Relaxed structures from a DFT study of Gd on Ce's site in CeO2 (Fm-3m)

They can include metastable forms and reference structures, such as a clean host or a free molecule. Learned potentials proposed many of the starting structures, and made any amorphous part.

A periodic cell (Ce19GdO40, charge +2, net moment 1 μB), relaxed in HSE06 with forces of up to 0.18 eV/Å left:
60
Lattice="-2.7188 5.4377 8.1565 8.1565 5.4377 2.7188 -8.1565 5.4377 -2.7188" pbc="T T T"
O -4.062 4.106 -1.354
O -4.146 6.85 -1.338
Ce -2.673 2.684 -0.025
Ce 0.015 5.432 0.017
Ce -2.758 8.086 0.043
Gd -0.24 10.594 0.011
Ce -5.366 5.309 0.062
O 1.364 1.36 0.657
O -6.818 6.776 1.061
O -1.359 4.05 1.336
O -4.066 4.044 1.352
O 1.393 4.044 1.376
O 4.122 4.187 1.376
O -4.078 6.74 1.379
O 1.374 6.793 1.352
O -1.481 9.379 1.412
O -4.145 9.489 1.352
O 1.35 9.51 1.434
O -1.335 6.733 1.487
Ce -0.108 2.776 2.746
Ce -2.714 5.433 2.749
Ce 2.728 5.469 2.714
Ce -5.442 8.169 2.673
Ce -2.734 10.882 2.708
Ce 0.017 8.142 2.764
O -1.337 4.088 4.038
O -4.074 6.859 4.042
O -9.505 9.519 4.035
O 1.318 4.073 4.107
O 1.387 6.768 4.058
O 4.104 6.78 4.06
O 6.824 6.768 4.125
O -4.082 9.548 4.069
O 1.373 9.485 4.132
O -6.78 9.563 4.09
O -1.364 9.563 4.058
O -4.117 12.258 4.097
O -1.386 12.269 4.111
O -1.344 6.819 4.371
Ce 0.082 5.362 5.409
Ce 2.748 8.148 5.436
Ce -2.799 8.274 5.369
Ce -0.02 10.912 5.388
Ce -5.465 10.908 5.456
Ce -2.741 13.587 5.459
O -4.023 6.791 6.744
O 1.341 12.301 6.657
O 1.305 6.875 6.777
O -4.066 9.509 6.777
O -1.297 9.491 6.763
O 1.454 9.629 6.8
O 4.13 9.557 6.777
O -1.379 12.223 6.814
O -4.111 12.175 6.864
O -1.356 6.794 7.496
Ce 2.794 10.964 8.126
Ce -0.017 13.614 8.14
Ce 0.242 8.439 8.153
O 3.99 9.389 9.453
O 1.392 12.291 9.457

A periodic cell (Ce19GdO40, charge +1), relaxed in HSE06 with forces of up to 0.17 eV/Å left:
60
Lattice="-2.7188 5.4377 8.1565 8.1565 5.4377 2.7188 -8.1565 5.4377 -2.7188" pbc="T T T"
O -4.081 6.84 -1.337
Ce -2.696 2.684 -0.016
Ce -5.376 5.345 0.003
Ce 0.02 5.438 0.018
Ce -2.741 8.112 0.034
Gd -0.189 10.666 0.003
O 1.375 1.37 0.708
O -6.806 6.787 1.04
O -4.075 4.059 1.337
O -1.366 4.057 1.334
O 1.38 4.078 1.393
O 4.101 4.158 1.381
O -4.081 6.76 1.375
O 1.357 6.795 1.352
O -1.456 9.407 1.406
O -4.129 9.501 1.366
O 1.355 9.488 1.428
O -1.345 6.748 1.488
Ce -0.091 2.773 2.707
Ce -2.727 5.437 2.747
Ce 2.711 5.461 2.719
Ce -5.431 8.164 2.678
Ce -2.722 10.877 2.719
Ce 0.013 8.155 2.762
O -1.344 4.087 4.028
O -9.504 9.495 4.028
O 1.326 4.073 4.122
O -4.074 6.838 4.055
O 1.367 6.782 4.059
O 4.079 6.789 4.063
O 6.779 6.776 4.129
O -4.076 9.529 4.088
O -1.361 9.546 4.069
O 1.373 9.501 4.121
O -6.779 9.554 4.096
O -4.082 12.246 4.095
O -1.362 12.261 4.115
O -1.354 6.811 4.382
Ce 0.066 5.372 5.449
Ce -2.781 8.236 5.432
Ce 2.74 8.152 5.433
Ce -5.439 10.906 5.45
Ce -0.015 10.898 5.394
Ce -2.727 13.591 5.453
O -4.087 6.791 6.748
O 1.35 12.286 6.659
O 1.366 6.854 6.771
O -6.779 9.538 6.792
O -4.066 9.507 6.79
O -1.31 9.533 6.766
O 4.114 9.544 6.768
O 1.43 9.598 6.799
O -1.363 12.23 6.816
O -4.078 12.186 6.859
O -1.346 6.814 7.391
Ce 2.762 10.931 8.136
Ce -0.024 13.608 8.143
Ce 0.179 8.355 8.153
O 4.004 9.412 9.453
O 1.353 12.279 9.463

A periodic cell (Ce19GdO40, net moment 1 μB), relaxed in HSE06:
60
Lattice="-2.7188 5.4377 8.1565 8.1565 5.4377 2.7188 -8.1565 5.4377 -2.7188" pbc="T T T"
O -4.202 4.077 -1.362
O -6.747 6.839 -1.324
Ce -2.739 2.729 0.002
Ce -0.003 5.441 0.012
Ce -5.459 5.473 0.031
Ce -2.698 8.132 -0.05
O -4.096 6.8 1.337
O -4.073 4.089 1.361
O -1.355 4.093 1.352
O 1.354 4.09 1.363
O 4.066 4.07 1.369
O -6.798 6.784 1.379
O -1.372 6.79 1.362
O 1.374 6.784 1.386
O 4.073 6.785 1.367
O -3.928 9.52 1.365
O -1.182 9.502 1.395
O 1.181 9.497 1.4
Ce 0.011 2.722 2.709
Ce -2.716 5.433 2.713
Ce 2.748 5.429 2.719
Ce -5.405 8.161 2.722
Ce -2.694 10.934 2.75
Ce 0.008 8.077 2.802
O -4.076 6.811 4.049
O -1.333 4.074 4.066
O 1.434 4.065 4.083
O -1.363 6.774 4.081
O 1.364 6.772 4.11
O 4.064 6.807 4.089
O 6.756 6.85 4.111
O -9.473 9.504 4.054
O -6.774 9.508 4.083
O -4.075 9.537 4.082
O -1.362 9.511 4.105
O 1.374 9.499 4.108
O -4.05 12.246 4.078
O -1.347 12.232 4.101
Ce -2.728 8.174 5.441
Ce -5.446 10.875 5.436
Ce 0.012 5.42 5.458
Ce 2.731 8.164 5.455
Ce 0.003 10.867 5.453
Ce -2.704 13.624 5.451
O -4.116 6.861 6.746
O 1.385 6.788 6.814
O -1.313 6.858 6.755
O -4.128 9.542 6.801
O -1.379 9.54 6.812
O 1.359 9.518 6.81
O 4.091 9.528 6.79
O -6.763 12.235 6.804
O -4.064 12.244 6.796
O -1.353 12.241 6.816
O 1.357 12.242 6.811
Gd -2.715 5.535 8.085
Ce -0.012 13.569 8.128
Ce -0.003 8.16 8.157
Ce 2.726 10.883 8.162
O 4.048 9.507 9.482

A periodic cell (Ce19GdO40, charge -1), relaxed in HSE06 with forces of up to 0.11 eV/Å left:
60
Lattice="-2.7188 5.4377 8.1565 8.1565 5.4377 2.7188 -8.1565 5.4377 -2.7188" pbc="T T T"
O -6.768 6.823 -1.331
Gd 0.001 0.001 0.001
Ce -2.709 2.708 -0.003
Ce -5.447 5.438 -0.011
Ce 0 5.438 0
Ce -2.709 8.169 -0.002
O -4.079 4.076 1.351
O -1.361 4.085 1.352
O 1.352 4.085 1.362
O 4.065 4.082 1.366
O -6.797 6.795 1.374
O -4.079 6.8 1.352
O -1.36 6.792 1.351
O 1.351 6.791 1.362
O 4.064 6.796 1.365
O -4.091 9.519 1.359
O -1.386 9.492 1.388
O 1.387 9.491 1.388
Ce -0.002 2.707 2.711
Ce -2.719 5.438 2.711
Ce 2.712 5.439 2.722
Ce -5.437 8.158 2.719
Ce -0.002 8.169 2.71
Ce -2.706 10.876 2.709
O -1.364 4.082 4.064
O 1.351 4.077 4.081
O -4.076 6.796 4.065
O -1.364 6.795 4.064
O 1.352 6.8 4.08
O 4.066 6.795 4.078
O 6.771 6.824 4.106
O -9.487 9.492 4.051
O -6.781 9.519 4.08
O -4.069 9.515 4.077
O -1.353 9.518 4.093
O 1.359 9.52 4.094
O -4.069 12.238 4.077
O -1.353 12.233 4.094
Ce -0.009 5.439 5.45
Ce -2.714 8.146 5.449
Ce 2.719 8.157 5.438
Ce -5.43 10.876 5.438
Ce 0.002 10.876 5.445
Ce -2.715 13.607 5.448
O -4.105 6.823 6.77
O -1.332 6.823 6.769
O 1.375 6.796 6.8
O -6.781 9.519 6.793
O -4.068 9.523 6.795
O -1.356 9.523 6.807
O 1.363 9.515 6.807
O 4.08 9.52 6.784
O -6.781 12.234 6.793
O -4.068 12.229 6.796
O -1.356 12.23 6.807
O 1.362 12.238 6.806
Ce -0.008 8.144 8.16
Ce 2.73 10.877 8.168
Ce -0.008 13.608 8.161
O 4.052 9.492 9.489

A periodic cell (Ce19GdO40, net moment 1 μB), relaxed in HSE06 with forces of up to 0.12 eV/Å left:
60
Lattice="-2.7188 5.4377 8.1565 8.1565 5.4377 2.7188 -8.1565 5.4377 -2.7188" pbc="T T T"
O -6.77 6.818 -1.541
O -4.057 6.812 -1.351
Ce -2.708 2.698 -0.007
Ce -5.404 5.387 -0.016
Ce 0.012 5.44 0.01
Ce -2.719 8.146 0.017
Gd -0.085 10.782 0.002
O -6.797 6.794 1.211
O -4.079 4.07 1.343
O -1.364 4.076 1.349
O 1.361 4.09 1.379
O 4.078 4.11 1.37
O -4.076 6.782 1.361
O -1.355 6.776 1.423
O 1.351 6.792 1.358
O -4.108 9.51 1.364
O -1.414 9.458 1.399
O 1.384 9.477 1.408
Ce -0.054 2.745 2.7
Ce -2.724 5.445 2.735
Ce 2.708 5.448 2.721
Ce -5.434 8.153 2.691
Ce 0.002 8.16 2.744
Ce -2.715 10.876 2.717
O -1.355 4.083 4.047
O -9.486 9.484 4.035
O 1.337 4.077 4.101
O -4.077 6.814 4.06
O 1.359 6.791 4.072
O 4.067 6.792 4.07
O 6.76 6.812 4.118
O -6.778 9.533 4.081
O -4.072 9.518 4.084
O -1.359 9.532 4.086
O 1.367 9.511 4.103
O -4.071 12.24 4.087
O -1.355 12.248 4.1
O -1.359 6.803 4.222
Ce 2.728 8.153 5.434
Ce -5.43 10.891 5.441
Ce -0.005 10.886 5.415
Ce -2.719 13.599 5.449
Ce 0.035 5.399 5.456
Ce -2.756 8.192 5.451
O 1.358 12.255 6.729
O -4.111 6.819 6.756
O 1.38 6.818 6.786
O -6.779 9.526 6.791
O -4.065 9.519 6.793
O -1.338 9.535 6.788
O 1.389 9.547 6.802
O 4.095 9.53 6.775
O -4.066 12.215 6.828
O -1.356 12.23 6.809
O -1.333 6.824 6.981
Ce 2.74 10.898 8.15
Ce 0.081 8.243 8.158
Ce -0.014 13.604 8.151
O 4.032 9.462 9.475
O 1.343 12.249 9.492

A periodic cell (Ce19GdO40, charge +3), relaxed in HSE06 with forces of up to 0.11 eV/Å left:
60
Lattice="-2.7188 5.4377 8.1565 8.1565 5.4377 2.7188 -8.1565 5.4377 -2.7188" pbc="T T T"
O -4.057 4.107 -1.343
O -4.27 6.842 -1.347
Ce -2.638 2.704 -0.029
Ce 0.002 5.447 0.016
Gd -0.226 10.524 0.012
Ce -5.379 5.29 0.087
Ce -2.78 8.085 0.052
O 1.356 1.346 0.634
O -6.827 6.772 1.091
O -1.362 4.057 1.332
O -4.15 9.486 1.349
O -4.066 4.031 1.364
O 1.389 4.052 1.374
O 4.127 4.196 1.38
O -4.07 6.736 1.38
O 1.402 6.793 1.357
O -1.504 9.364 1.409
O 1.354 9.501 1.438
O -1.322 6.734 1.479
Ce -2.706 5.438 2.749
Ce 2.747 5.48 2.72
Ce -5.451 8.165 2.674
Ce -2.742 10.866 2.711
Ce -0.092 2.79 2.762
Ce 0.025 8.127 2.773
O -1.34 4.089 4.04
O -9.495 9.512 4.036
O -1.358 9.571 4.049
O 1.321 4.077 4.105
O 1.422 6.771 4.072
O 4.163 6.772 4.066
O 6.94 6.783 4.098
O -4.084 6.865 4.052
O 1.37 9.479 4.142
O -6.774 9.557 4.096
O -4.078 9.564 4.054
O -4.174 12.268 4.097
O -1.42 12.27 4.092
O -1.332 6.826 4.338
Ce -2.782 8.293 5.345
Ce 0.071 5.352 5.396
Ce 2.759 8.163 5.431
Ce -0.024 10.929 5.38
Ce -5.499 10.893 5.462
Ce -2.759 13.577 5.45
O 1.328 12.303 6.664
O -3.9 6.799 6.761
O 1.189 6.858 6.798
O -4.071 9.508 6.766
O -1.301 9.5 6.76
O 1.467 9.639 6.807
O 4.132 9.562 6.778
O -1.406 12.226 6.806
O -4.171 12.172 6.87
O -1.362 6.774 7.516
Ce 2.812 10.959 8.118
Ce -0.004 13.604 8.14
Ce 0.219 8.503 8.152
O 3.98 9.379 9.444
O 1.458 12.296 9.453

A periodic cell (Ce19GdO40, charge +3), relaxed in HSE06 with forces of up to 0.19 eV/Å left:
60
Lattice="-2.7188 5.4377 8.1565 8.1565 5.4377 2.7188 -8.1565 5.4377 -2.7188" pbc="T T T"
O -4.074 4.119 -1.352
O -4.16 6.861 -1.32
Ce -2.741 2.758 -0.045
Ce 0.001 5.446 0.004
Ce -2.762 8.079 0.046
Gd -0.174 10.498 -0.013
Ce -5.385 5.329 0.069
O 1.368 1.342 0.639
O -6.805 6.807 1.082
O -4.09 4.059 1.345
O -1.365 4.062 1.345
O 1.373 6.783 1.311
O 1.396 4.052 1.389
O 4.124 4.196 1.385
O -4.077 6.747 1.422
O -1.488 9.382 1.412
O -4.151 9.492 1.363
O 1.357 9.486 1.446
O -1.337 6.739 1.492
Ce 2.737 5.492 2.707
Ce -5.449 8.15 2.699
Ce -2.803 10.805 2.719
Ce -0.038 2.87 2.762
Ce -2.71 5.441 2.764
Ce 0.012 8.135 2.766
O -1.392 12.267 3.934
O 1.396 6.787 4.046
O 6.904 6.769 4.017
O -9.49 9.486 4.028
O -1.322 4.103 4.051
O 1.332 4.096 4.112
O -4.08 6.842 4.142
O 4.128 6.787 4.066
O -4.083 9.53 4.068
O 1.352 9.506 4.139
O -6.775 9.561 4.091
O -1.389 9.552 4.073
O -4.128 12.23 4.101
O -1.341 6.823 4.382
Ce 0.088 5.377 5.421
Ce 2.742 8.152 5.439
Ce -2.776 8.28 5.406
Ce -0.024 10.913 5.363
Ce -2.744 13.567 5.412
Ce -5.477 10.92 5.464
O -1.389 12.207 6.722
O 1.332 12.295 6.659
O 1.3 6.88 6.778
O -4.083 9.519 6.766
O -1.304 9.484 6.771
O 4.135 9.536 6.76
O 1.459 9.633 6.813
O -4.013 6.793 6.932
O -4.119 12.175 6.87
O -1.341 6.772 7.49
Ce -0.013 13.599 8.12
Ce 0.236 8.441 8.152
Ce 2.787 10.937 8.155
O 4.001 9.375 9.424
O 1.391 12.306 9.447

A periodic cell (Ce19GdO40, charge +2, net moment 1 μB), relaxed in DD-RSH-CAM with forces of up to 0.12 eV/Å left:
60
Lattice="-2.7188 5.4377 8.1565 8.1565 5.4377 2.7188 -8.1565 5.4377 -2.7188" pbc="T T T"
O -4.06 4.1 -1.352
O -4.142 6.842 -1.34
Ce -2.668 2.687 -0.031
Ce 0.011 5.437 0.019
Ce -2.757 8.091 0.045
Gd -0.236 10.598 0.009
Ce -5.361 5.3 0.079
O 1.369 1.363 0.651
O -6.812 6.785 1.06
O -1.365 4.058 1.332
O 1.376 6.788 1.349
O -4.145 9.498 1.35
O 1.391 4.042 1.379
O -4.07 4.06 1.353
O 4.121 4.177 1.377
O -4.073 6.75 1.382
O -1.485 9.387 1.41
O 1.354 9.498 1.442
O -1.334 6.742 1.486
Ce -2.715 5.433 2.748
Ce 2.732 5.475 2.712
Ce -5.44 8.169 2.674
Ce -2.733 10.882 2.703
Ce -0.118 2.782 2.753
Ce 0.021 8.145 2.762
O -1.335 4.077 4.028
O -4.078 6.848 4.039
O -9.499 9.512 4.027
O 1.317 4.083 4.117
O 1.388 6.775 4.052
O 4.102 6.79 4.063
O 6.818 6.78 4.13
O -4.079 9.532 4.068
O 1.372 9.491 4.14
O -6.774 9.556 4.095
O -1.364 9.557 4.052
O -4.117 12.248 4.097
O -1.386 12.26 4.114
O -1.35 6.808 4.372
Ce 0.091 5.354 5.402
Ce 2.747 8.144 5.441
Ce -2.807 8.282 5.353
Ce -0.025 10.909 5.39
Ce -5.471 10.905 5.462
Ce -2.746 13.581 5.461
O -4.033 6.806 6.741
O 1.339 12.294 6.657
O 1.304 6.869 6.772
O -4.069 9.519 6.776
O -1.296 9.494 6.76
O 4.13 9.547 6.777
O 1.454 9.618 6.808
O -1.381 12.223 6.814
O -4.11 12.187 6.865
O -1.352 6.799 7.504
Ce 2.795 10.959 8.125
Ce -0.016 13.608 8.138
Ce 0.246 8.443 8.155
O 3.988 9.399 9.447
O 1.39 12.281 9.458

A periodic cell (Ce19GdO40, charge +1), relaxed in DD-RSH-CAM:
60
Lattice="-2.7188 5.4377 8.1565 8.1565 5.4377 2.7188 -8.1565 5.4377 -2.7188" pbc="T T T"
O -4.082 6.829 -1.333
Ce -2.695 2.691 -0.021
Ce -5.374 5.34 0.02
Ce 0.017 5.444 0.019
Ce -2.738 8.12 0.034
Gd -0.176 10.68 0
O 1.381 1.375 0.7
O -6.801 6.796 1.038
O -4.079 4.083 1.337
O -1.369 4.063 1.327
O 1.359 6.789 1.349
O 1.376 4.075 1.399
O 4.105 4.151 1.386
O -4.075 6.775 1.379
O -1.457 9.416 1.403
O -4.13 9.512 1.363
O 1.363 9.473 1.438
O -1.345 6.754 1.489
Ce -0.098 2.775 2.715
Ce -2.724 5.435 2.744
Ce 2.715 5.466 2.716
Ce -5.429 8.167 2.681
Ce -2.724 10.875 2.712
Ce 0.014 8.154 2.758
O -1.34 4.076 4.019
O -4.075 6.823 4.049
O -9.494 9.486 4.016
O 1.323 4.087 4.135
O 1.367 6.786 4.052
O 4.078 6.802 4.062
O 6.771 6.791 4.139
O -6.774 9.547 4.107
O -4.075 9.51 4.088
O -1.364 9.538 4.061
O 1.367 9.506 4.128
O -4.085 12.232 4.095
O -1.365 12.248 4.116
O -1.359 6.8 4.387
Ce 0.072 5.369 5.449
Ce -2.792 8.24 5.42
Ce 2.737 8.151 5.434
Ce -0.023 10.894 5.397
Ce -5.446 10.901 5.457
Ce -2.728 13.582 5.453
O -4.098 6.81 6.745
O 1.348 12.279 6.655
O 1.368 6.849 6.767
O -6.78 9.53 6.797
O -4.069 9.518 6.789
O -1.312 9.537 6.763
O 4.117 9.53 6.766
O 1.43 9.591 6.805
O -1.367 12.232 6.819
O -4.078 12.198 6.86
O -1.339 6.822 7.389
Ce 2.767 10.923 8.132
Ce -0.022 13.6 8.143
Ce 0.18 8.354 8.157
O 4.006 9.422 9.444
O 1.355 12.266 9.46

A periodic cell (Ce19GdO40, net moment 1 μB), relaxed in DD-RSH-CAM:
60
Lattice="-2.7188 5.4377 8.1565 8.1565 5.4377 2.7188 -8.1565 5.4377 -2.7188" pbc="T T T"
O -4.147 4.073 -1.361
O -6.745 6.837 -1.327
Ce -2.736 8.085 -0.095
Ce -2.719 2.719 0.008
Ce -5.478 5.435 0.008
Ce -0.003 5.436 0.015
O -4.104 6.783 1.327
O -4.071 4.076 1.359
O -1.357 4.093 1.355
O 1.35 4.085 1.363
O 4.057 4.063 1.366
O -6.809 6.784 1.378
O -1.361 6.798 1.352
O 1.38 6.773 1.394
O 4.081 6.781 1.378
O -3.891 9.506 1.373
O -1.378 9.503 1.382
O 1.23 9.476 1.406
Ce 0.017 2.722 2.71
Ce -2.708 5.437 2.705
Ce 2.751 5.434 2.712
Ce -5.406 8.149 2.725
Ce 0.04 8.09 2.79
Ce -2.73 10.984 2.796
O -4.065 6.816 4.045
O -9.466 9.503 4.048
O -1.319 4.09 4.067
O 1.458 4.071 4.082
O -1.352 6.794 4.074
O 1.358 6.792 4.094
O 4.057 6.8 4.101
O 6.766 6.848 4.131
O -6.78 9.515 4.082
O -4.084 9.544 4.093
O -1.354 9.531 4.093
O 1.374 9.503 4.111
O -4.066 12.256 4.086
O -1.357 12.254 4.122
Ce -2.719 8.176 5.435
Ce -5.452 10.854 5.437
Ce 0.018 5.428 5.454
Ce 2.727 8.179 5.455
Ce 0.002 10.883 5.458
Ce -2.702 13.636 5.464
O -4.11 6.849 6.746
O -1.317 6.849 6.755
O 1.38 6.797 6.802
O -4.104 9.528 6.806
O -1.368 9.539 6.806
O 1.363 9.527 6.809
O 4.098 9.537 6.79
O -6.776 12.223 6.784
O -4.072 12.223 6.787
O -1.356 12.246 6.832
O 1.368 12.249 6.811
Gd -2.689 5.526 8.088
Ce -0.013 8.163 8.15
Ce 2.734 10.887 8.164
Ce -0.021 13.593 8.163
O 4.049 9.484 9.481

A periodic cell (Ce19GdO40, charge -1), relaxed in DD-RSH-CAM:
60
Lattice="-2.7188 5.4377 8.1565 8.1565 5.4377 2.7188 -8.1565 5.4377 -2.7188" pbc="T T T"
O -6.758 6.831 -1.322
Gd 0.001 0.001 0.001
Ce -2.71 2.71 -0.002
Ce -5.439 5.44 -0.01
Ce 0.002 5.439 0.001
Ce -2.711 8.167 -0.002
O -4.08 4.075 1.353
O -1.36 4.086 1.351
O 1.351 4.085 1.362
O 4.061 4.082 1.37
O -6.796 6.794 1.375
O -4.08 6.802 1.354
O -1.361 6.791 1.35
O 1.351 6.791 1.362
O 4.062 6.795 1.369
O -4.093 9.521 1.36
O -1.396 9.483 1.398
O 1.399 9.483 1.397
Ce -0.001 2.709 2.712
Ce -2.72 5.438 2.708
Ce 2.708 5.44 2.721
Ce -5.437 8.158 2.719
Ce -0.002 8.166 2.711
Ce -2.707 10.875 2.716
O -9.477 9.483 4.042
O -1.367 4.081 4.061
O 1.353 4.075 4.081
O -4.077 6.794 4.064
O -1.368 6.795 4.061
O 1.354 6.803 4.082
O 4.064 6.793 4.08
O 6.761 6.832 4.117
O -6.781 9.521 4.078
O -4.071 9.513 4.076
O -1.348 9.519 4.096
O 1.361 9.522 4.094
O -4.071 12.24 4.076
O -1.349 12.233 4.097
Ce -0.01 5.439 5.441
Ce -2.715 8.148 5.447
Ce 2.719 8.158 5.439
Ce -5.426 10.875 5.437
Ce 0.003 10.877 5.45
Ce -2.715 13.606 5.446
O -4.116 6.831 6.76
O -1.322 6.831 6.759
O 1.376 6.793 6.798
O -6.779 9.519 6.789
O -4.067 9.524 6.796
O -1.356 9.524 6.808
O 1.363 9.512 6.804
O 4.079 9.521 6.783
O -6.778 12.234 6.788
O -4.068 12.229 6.796
O -1.357 12.229 6.806
O 1.363 12.239 6.805
Ce -0.007 8.147 8.16
Ce 2.723 10.875 8.168
Ce -0.007 13.604 8.16
O 4.042 9.483 9.48

A periodic cell (Ce19GdO40, net moment 1 μB), relaxed in DD-RSH-CAM:
60
Lattice="-2.7188 5.4377 8.1565 8.1565 5.4377 2.7188 -8.1565 5.4377 -2.7188" pbc="T T T"
O -6.765 6.824 -1.533
O -4.057 6.805 -1.351
Ce -2.707 2.699 -0.01
Ce -5.4 5.38 -0.006
Ce 0.012 5.445 0.009
Ce -2.72 8.148 0.014
Gd -0.082 10.787 -0.003
O -6.793 6.802 1.209
O -4.082 4.083 1.339
O -1.366 4.078 1.343
O 1.359 4.088 1.381
O 4.076 4.104 1.372
O -4.075 6.789 1.366
O -1.355 6.779 1.42
O 1.351 6.789 1.356
O -4.11 9.515 1.362
O -1.419 9.458 1.398
O 1.39 9.469 1.414
Ce -0.063 2.753 2.709
Ce -2.722 5.445 2.732
Ce 2.708 5.451 2.719
Ce -5.434 8.158 2.695
Ce 0.003 8.158 2.739
Ce -2.715 10.871 2.715
O -1.354 4.077 4.04
O -9.482 9.479 4.027
O 1.333 4.088 4.112
O -4.078 6.805 4.059
O 1.36 6.796 4.069
O 4.066 6.798 4.071
O 6.756 6.821 4.126
O -6.777 9.532 4.091
O -4.066 9.506 4.09
O -1.355 9.529 4.081
O 1.365 9.515 4.107
O -4.071 12.233 4.085
O -1.355 12.241 4.103
O -1.363 6.797 4.215
Ce -2.754 8.19 5.449
Ce 2.728 8.155 5.435
Ce -5.429 10.887 5.445
Ce -0.007 10.888 5.417
Ce -2.72 13.593 5.449
Ce 0.035 5.402 5.458
O 1.359 12.252 6.726
O -4.119 6.825 6.752
O 1.385 6.816 6.783
O -6.778 9.523 6.792
O -4.064 9.52 6.795
O -1.337 9.542 6.786
O 1.387 9.541 6.805
O 4.095 9.524 6.774
O -4.065 12.219 6.827
O -1.357 12.233 6.811
O -1.326 6.834 6.983
Ce 2.738 10.893 8.148
Ce 0.08 8.24 8.153
Ce -0.014 13.598 8.151
O 4.029 9.461 9.466
O 1.343 12.242 9.492

A periodic cell (Ce19GdO40, charge +3), relaxed in DD-RSH-CAM with forces of up to 0.12 eV/Å left:
60
Lattice="-2.7188 5.4377 8.1565 8.1565 5.4377 2.7188 -8.1565 5.4377 -2.7188" pbc="T T T"
O -4.286 6.835 -1.355
O -4.056 4.096 -1.343
Ce -2.631 2.704 -0.036
Ce -0.001 5.456 0.018
Gd -0.225 10.526 0.01
Ce -5.373 5.281 0.095
Ce -2.778 8.093 0.058
O 1.387 1.341 0.621
O -6.826 6.782 1.089
O -1.374 4.072 1.331
O -4.075 4.036 1.37
O 1.384 4.046 1.375
O 4.127 4.19 1.39
O -4.064 6.743 1.375
O 1.407 6.785 1.354
O -1.509 9.377 1.404
O -4.155 9.494 1.354
O 1.351 9.493 1.444
O -1.314 6.745 1.478
Ce -2.706 5.446 2.749
Ce 2.749 5.487 2.724
Ce -5.449 8.157 2.675
Ce -2.74 10.87 2.71
Ce -0.112 2.795 2.765
Ce 0.032 8.129 2.773
O -1.344 4.077 4.034
O -9.49 9.509 4.03
O -1.355 9.559 4.042
O 1.323 4.08 4.11
O 1.425 6.782 4.068
O 4.165 6.781 4.068
O 6.943 6.791 4.097
O -4.088 6.858 4.052
O -6.764 9.545 4.095
O 1.37 9.49 4.146
O -4.073 9.556 4.054
O -4.189 12.264 4.1
O -1.423 12.257 4.097
O -1.335 6.813 4.339
Ce -2.791 8.301 5.335
Ce 0.083 5.338 5.385
Ce 2.757 8.162 5.432
Ce -0.03 10.927 5.376
Ce -5.507 10.884 5.467
Ce -2.764 13.57 5.453
O 1.318 12.297 6.667
O -3.902 6.81 6.758
O 1.161 6.849 6.802
O -4.075 9.522 6.764
O -1.294 9.502 6.754
O 1.479 9.637 6.811
O 4.139 9.554 6.775
O -1.415 12.225 6.806
O -4.183 12.183 6.872
O -1.333 6.773 7.528
Ce 2.82 10.957 8.124
Ce -0.007 13.595 8.136
Ce 0.23 8.525 8.153
O 3.987 9.391 9.441
O 1.459 12.287 9.454

A periodic cell (Ce19GdO40, charge +3, net moment 2 μB), relaxed in DD-RSH-CAM with forces of up to 0.27 eV/Å left:
60
Lattice="-2.7188 5.4377 8.1565 8.1565 5.4377 2.7188 -8.1565 5.4377 -2.7188" pbc="T T T"
O -4.066 4.116 -1.35
O -4.219 6.878 -1.341
Ce -2.647 2.692 -0.034
Ce 0.002 5.433 0.019
Gd -0.326 10.505 0.016
Ce -5.36 5.284 0.102
Ce -2.787 8.055 0.059
O 1.38 1.295 0.602
O -6.828 6.777 1.082
O -1.36 4.056 1.338
O -4.063 4.037 1.359
O 1.408 3.975 1.366
O 4.142 4.232 1.387
O -4.072 6.732 1.384
O 1.394 6.78 1.352
O -1.526 9.35 1.426
O -4.166 9.488 1.351
O 1.327 9.534 1.439
O -1.319 6.726 1.473
Ce 2.741 5.485 2.726
Ce -5.455 8.175 2.672
Ce -2.742 10.885 2.712
Ce -0.123 2.785 2.767
Ce -2.701 5.432 2.751
Ce 0.02 8.133 2.773
O -1.335 4.074 4.043
O -4.079 6.872 4.038
O -9.515 9.561 4.041
O 1.317 4.091 4.102
O 1.405 6.781 4.058
O 4.127 6.779 4.062
O 6.875 6.757 4.117
O 1.376 9.485 4.139
O -6.778 9.568 4.088
O -4.086 9.559 4.063
O -1.361 9.567 4.053
O -4.147 12.264 4.103
O -1.407 12.261 4.108
O -1.337 6.818 4.346
Ce -2.801 8.302 5.331
Ce 0.095 5.355 5.38
Ce 2.759 8.147 5.433
Ce -0.024 10.929 5.374
Ce -5.49 10.903 5.466
Ce -2.759 13.577 5.455
O -3.952 6.78 6.746
O 1.323 12.32 6.669
O 1.238 6.902 6.783
O -1.273 9.442 6.759
O -4.068 9.509 6.772
O 4.15 9.563 6.777
O 1.496 9.669 6.793
O -1.4 12.222 6.81
O -4.15 12.158 6.874
O -1.336 6.73 7.547
Ce 0.324 8.548 8.149
Ce 2.831 11.004 8.118
Ce -0.011 13.614 8.138
O 3.965 9.358 9.438
O 1.434 12.317 9.454
